Computed values

Formula & Symmetry & Case & Functional & Remark & Result & experiment \\
\hline
CuGaSi & F$\bar{4}$3m & - & DFT (PBE) & doubtful & density of states within about 0.4 eV of the Fermi level 0.276 states/eV per atom & - \\
TiSnO$_4$ & Cmmm & - & AM05 & - & volume 11.5 Å³ per atom & - \\
InGaSSe & P-6m2 & -2% uniaxial strain along [1-100] & PBE+D3(BJ) & - & energy relative to the unstrained cell 2.385 meV/atom; uniaxial stress, positive in tension -1.472 GPa & - \\
α-GaAsO4 & P3121 & - & DFT (PBE) & - & lattice constant a 5.115 Å; lattice constant c 11.66 Å; density 3.936 g/cm³; mean distance to the nearest neighbour 1.740 Å; shortest distance from O to its first shell of neighbours 1.716 Å; longest distance from O to its first shell of neighbours 1.861 Å & a = 4.993, c = 11.366 Å (293 K, diffraction), density 4.2 g/cm³ (hexagonal, calculated from X-ray cell) \\
bcc Fe & Im-3m & at 6 GPa & RPBE & - & magnetic moment 2.21 μB per atom & Fe (α, bcc, Im-3m) at ambient pressure: saturation moment per atom 2.216 μB \\
CoNiAl & P3m1 & - & DFT (PBEsol) & - & lattice constant a 2.600 Å; lattice constant c 5.845 Å; density 7.019 g/cm³; mean distance to the nearest neighbour 2.459 Å; shortest distance from Co to its first shell of neighbours 2.460 Å; longest distance from Co to its first shell of neighbours 2.600 Å & - \\
AlPO$_4$ & I$\bar{4}$ & -0.75% biaxial strain in the (001) plane & DFT (LDA) & - & lowest optical phonon at the zone centre (negative if imaginary) 140.2 cm⁻¹ & - \\
LiInOTe & Pmm2 & - & DFT (r2SCAN) & doubtful: it relaxed to a cell whose proportions differ from the given one's by over 8% & volume 21.1 Å³ per atom & - \\